We ran MEAM (force field) on cubic intermetallic FePd$_{7}$ in Fm$\bar{3}$m, #225 and found that its lowest ω$_{opt}$(Γ) (< 0 if imaginary) is 94.29 1/cm.
We ran DFT-PBEsol on orthorhombic iron nickel silicide (Fe$_{5}$Ni$_{4}$Si$_{3}$) in Imm2, #44 (83% unlike-species pairs, Imm2 ordering) and found that its net magnetic moment μ is 0.7 μB per atom.
When trigonal zirconium nickel gallium antimonide (Zr$_{2}$Ni$_{4}$GaSb) in P$\bar{3}$m1, #164 (+2% strain along the [1$\bar{1}$00] axis, no transverse cell relaxation) is calculated with DFT-HSE06, the mean density of states in a window of roughly ±0.2 eV centred on E$_{F}$ is 0.419 states/eV per atom, the strain-induced change in total energy is 4.901 meV per atom and the σ (uniaxial, tension positive) is 5.109 GPa.
When trigonal Ga$_{2}$AlNAs$_{2}$ in P3m1, #156 is calculated with DFT-r2SCAN, the average volume per atom is 19 Å³/atom.
When PuAl3 in Pm-3m is calculated with SCAN+rVV10 (remark: not the ground state), the mean density of states in a window of roughly ±0.2 eV centred on E$_{F}$ is 1.960 states/eV per atom, the avg. Fermi velocity v$_{F}$ is 1.344 10⁵ m/s, the electron spin polarization in an energy window around E$_{F}$ is 80.01 % and the largest atomic spin magnetic moment is 5.257 Bohr magnetons.
When CdZn5S5Se in P3m1 is calculated with PET-OMAD-S (machine-learned potential) (remark: without LO-TO splitting), the highest Γ-point phonon frequency is 347 1/cm.
We ran r2SCAN+D3(BJ) on orthorhombic tantalum selenide (TaSe$_{5}$) in Cmcm, #63 (-0.5% (100) biaxial strain) and found that its distance from Ta to its farthest first-shell neighbor is 2.673 Å and its (100) out-of-plane strain is 0.196 %.
When triclinic C$_{4}$H$_{6}$O$_{2}$Se$_{2}$ in P$\bar{1}$, #2 (at the lattice parameters of C$_{4}$H$_{6}$O$_{2}$S$_{2}$) is calculated with r2SCAN+D3(BJ) (remark: without LO-TO splitting), the highest Γ-point phonon frequency is 3174 1/cm.
When rhombohedral KBa$_{2}$O$_{6}$I in R$\bar{3}$, #148 is calculated with DFT-HSE06 (remark: doubtful: the cell's symmetry or starting geometry may have kept it from a lower structure), the calculated smallest valence-to-conduction band gap at the same k-point is 5.190 eV.
We ran DFT-PBEsol on rhombohedral scandium indium aluminum nitride (ScIn$_{2}$Al$_{2}$N$_{5}$) in R3m, #160 and found that its formation energy per atom is -0.8 eV/atom.
In the lab, SnSe (orthorhombic Pnma layered) shows a = 11.501, b = 4.153, c = 4.445 Å (295 K, earlier experimental crystal structure, on the paper's own axes). In the lab, unstrained SnSe (Pnma) shows a density of 6.179 g/cm³ (273 K). We ran r2SCAN+rVV10 on α-SnSe (ε_[001] = -1.5%, uniaxial) and found that its unit-cell parameter a is 11.63 Å, its cell parameter along the b axis is 4.154 Å, its c is 4.504 Å, its crystal density is 6.033 g/cm^3, its mean nearest-neighbour distance is 2.751 Å and its min. Se–1NN distance is 2.751 Å.
We ran HSE06@PBE on β-quartz-type AlPO$_{4}$ (under biaxial strain of +2% in the (0001) plane, other dimensions fixed) and found that its calculated smallest valence-to-conduction band gap at the same k-point is 7.306 eV.